moganite (SiO$_{2}$) [C2/c], ε$_{biax}$ = -1.5% in the (100) plane by DFT-HSE06 → calculated minimum direct energy gap 7.924 eV, E$_{strained}$ − E$_{unstrained}$ 0.921 meV/atom, average in-plane stress (tensile positive) -0.711 GPa; vs measured: unstrained SiO2 (P42/mnm): optical gap 8.75 eV (single crystal, 290 K, optical absorption threshold)
Al$_{6}$N$_{5}$P [P31m], +2.4% biaxial strain in (0001), no Poisson relaxation by DFT-HSE06 → calculated minimum direct energy gap 4.123 eV
In$_{5}$PAs$_{4}$ [I$\bar{4}$] by PBE0 → calculated minimum direct energy gap 1.095 eV
Pb$_{3}$SnS$_{4}$ [R$\bar{3}$m], +2.4% biaxial strain in (0001), no Poisson relaxation by DFT-HSE06 → calculated minimum direct energy gap 0.729 eV, E$_{strained}$ − E$_{unstrained}$ 11.52 meV/atom, average in-plane stress (tensile positive) 2.808 GPa
AgIn$_{3}$As$_{2}$S$_{2}$ [P$\bar{4}$m2], at 3 gigapascals by DFT-r2SCAN → calculated minimum direct energy gap 0.315 eV
K2TeI4 [I4/mmm] by BEEF-vdW → calculated minimum direct energy gap 1.480 eV
CdSe [R3m] by r2SCAN+rVV10 → calculated minimum direct energy gap 1.030 eV; vs measured: CdSe (hexagonal, P63mc): band gap 1.7 eV
SnSi2 [P3m1], +1.2% biaxial strain in the (0001) plane by DFT-HSE06 → calculated minimum direct energy gap 0.594 eV
Ca$_{2}$Zn$_{5}$O$_{7}$ [R3m] by HISS → calculated minimum direct energy gap 3.232 eV
GeSi$_{7}$ [Cm], at the lattice parameters of SnSi$_{7}$ by DFT-PBEsol → calculated minimum direct energy gap 0.838 eV
Mg$_{2}$NaAlTe$_{4}$ [I$\bar{4}$2m], at the lattice parameters of Mg$_{2}$AgAlTe$_{4}$ by DFT-HSE06 → calculated minimum direct energy gap 3.401 eV
Sr$_{2}$BiSbO$_{6}$ [R$\bar{3}$], at 2 gigapascals by EV93 → calculated minimum direct energy gap 3.230 eV